DFT results

Calculations on hafnium tantalum oxide (Hf3TaO) (Pm-3m) (under uniaxial strain of +4.5% in the [110] direction) with r2SCAN+SOC yield a volume of 18 Å³/atom.
With r2SCAN-L, we obtain for MoCu5 (Cmmm) a calculated band gap of 0.0 eV.
Calculations on BTeF (Amm2) with mBEEF (remark: doubtful: it includes the strain energy of another functional's geometry) yield a formation energy of -1.1 eV/atom.
With HSE06 hybrid DFT, we obtain for Zn4Se2STe (I-42m) a calculated band gap of 2.4 eV.
With rVV10, we obtain for gallium lead bromide (Ga2PbBr6) (R3) ((0001) biaxial strain, ε = -3%) (remark: without LO-TO splitting) a highest zone-center phonon frequency of 292 cm-1.
Calculations on Sr2Mg3Ga (R-3m) with r2SCAN meta-GGA yield a density of states within about 0.4 eV of the Fermi level of 0.636 states/eV per atom and a highest zone-centre vibration of the computed cell of 269.0 cm⁻¹.
With HSE06 hybrid DFT, we obtain for strontium tin telluride (Sr4SnTe5) (I4/mmm) (under uniaxial strain of +1.5% in the [001] direction) a calculated smallest direct gap of 1.201 eV.
Calculations on titanium platinum silicide (TiPtSi) (F-43m) (under an applied pressure of 4 GPa) with DD-r2SCANH yield a calculated smallest direct gap of 2.433 eV.
Calculations on zirconium tantalum niobium germanide (Zr2TaNbGe2) (Immm) with PET-OMat-S (machine-learned potential) yield a formation energy of -0.7 eV/atom.
In the lab, SrTa2O6 (orthorhombic, Pnma) shows a band gap of 4.4 eV. With r2SCAN+rVV10, we obtain for SrTa2O6 (C2/m) a calculated smallest direct gap of 4.686 eV.
With DFT (PBEsol), we obtain for AlLa intermetallic (Pm-3m) (remark: without LO-TO splitting) a highest zone-center phonon frequency of 199 cm-1.
Calculations on Br3Ca3P (Pm-3m) with r2SCAN meta-GGA yield a formation energy of -2.1 eV/atom.
With DFT (PBEsol), we obtain for hafnium nickel arsenide (HfNiAs) (P63/mmc) a bulk modulus of 172 GPa.
As measured, unstrained NOTa (P21/c) has a highest zone-centre phonon of 835 cm⁻¹ (powder, Raman at ambient conditions). With DFT (PBEsol), we obtain for NOTa (I41md) ((001) biaxial strain, ε = -1.5%) (remark: without LO-TO splitting) a highest zone-center phonon frequency of 776 cm-1.
With TASK, we obtain for Pb2SSe2Sn2Te (Cm) ((001) biaxial strain, ε∥ = +3%, ε⊥ = 0) a calculated smallest direct gap of 1.213 eV.
Calculations on magnesium mercury nitride (Mg2HgN2) (I4/mmm) with r2SCAN meta-GGA yield a density of 7.122 g/cm³, a mean distance to the nearest neighbour of 2.108 Å, a lattice constant a of 3.137 Å and a lattice constant c of 13.13 Å.
With DFT (PBEsol), we obtain for barium calcium bismuth bromide (BaCaBiBr) (R-3m) a formation energy of -1.5 eV/atom.
Calculations on HfPdIn2 intermetallic (P4/mmm) with PET-MAD-S 1.6 (machine-learned potential) yield a bulk modulus of 99 GPa.
Calculations on PbGe7 (R3) with HSE06 hybrid DFT yield a calculated band gap of 0.0 eV.
Calculations on GdAlO3 (R-3c) with r2SCAN meta-GGA yield a net magnetic moment of 1.4 μB/atom.
Calculations on AsNSr6 (C2/m) ([100] axis strained by -3%, remaining dimensions unchanged) with DFT (PBEsol) yield a density of states within about 0.2 eV of the Fermi level of 0.833 states/eV per atom, an energy relative to the unstrained cell of 5.509 meV/atom and a uniaxial stress, positive in tension of -1.523 GPa.
Calculations on At4CsFr3 (Im-3m) with r2SCAN meta-GGA yield a volume of 55 Å³/atom.
Calculations on BiIn5Sb2SnTe (P1) with r2SCANh (remark: doubtful: it includes the strain energy of another functional's geometry) yield an energy of mixing from In5SnSb3Te and In5SnBi3Te in the P1 structure of 2.381 meV/atom.
With DFT (PBEsol), we obtain for strontium scandium niobium oxide (Sr2ScNbO6) (R-3) a volume of 13 Å³/atom.
Calculations on BrCl3KNa2Tl (Pm) ((001) biaxial strain, ε = -3%) with DFT (PBEsol) (remark: without LO-TO splitting) yield a highest zone-center phonon frequency of 184 cm-1.
When Cu3AsS4 (Pmn21) is measured, the volume is 18.46 Å³/atom (diffraction). Calculations on Cu3AsS4 (I-42m) with r2SCAN+rVV10 yield a volume of 18 Å³/atom.
With rVV10, we obtain for TiSe2Cl2 (P-1) a volume of 24 Å³/atom.
Calculations on TaHfWMo intermetallic (P4mm) with PET-OMat-S (machine-learned potential) yield a shear modulus (Hill average) of 43.79 GPa, a Young's modulus (Hill average) of 121.8 GPa, an elastic constant C11 of 265.3 GPa, an elastic constant C12 of 148.8 GPa, an elastic constant C13 of 147.0 GPa and an elastic constant C33 of 255.9 GPa.
In the lab, Pb0.50Sn0.50Te (alloy, NaCl structure, Fm-3m) shows a Debye temperature of 181.7 K (from elastic constants, from room-temperature elastic constants). With DFT (PBEsol), we obtain for tin lead telluride (SnPbTe2) (P4/mmm) a transverse speed of sound in a polycrystal of 1.970 km/s and an elastic Debye temperature of 204.4 K.
Calculations on CaGaN (P4/nmm) with DFT (PBEsol) yield a formation energy of -0.8 eV/atom.
Calculations on AsBi3Tl4 (P-43m) with HISS yield a density of states within about 0.2 eV of the Fermi level of 0.110 states/eV per atom, a shear modulus (Hill average) of 14.48 GPa, a Young's modulus (Hill average) of 38.53 GPa, an elastic constant C11 of 51.58 GPa, an elastic constant C12 of 30.87 GPa and an elastic constant C44 of 18.13 GPa.
Calculations on Al2BInN4 (P-42m) ((001) biaxial strain, ε = +3%) with PBEsol on HSE06 bands with spin–orbit coupling yield an electron mobility at 300 K (mean over directions) of 732.8 cm²/(V s), an electron mobility at 300 K (in the strained plane, on average) of 823.5 cm²/(V s), an electron mobility at 300 K (normal to the strained plane) of 551.4 cm²/(V s), a hole mobility at 300 K (mean over directions) of 199.0 cm²/(V s), a hole mobility at 300 K (in the strained plane, on average) of 121.9 cm²/(V s) and a hole mobility at 300 K (normal to the strained plane) of 353.2 cm²/(V s).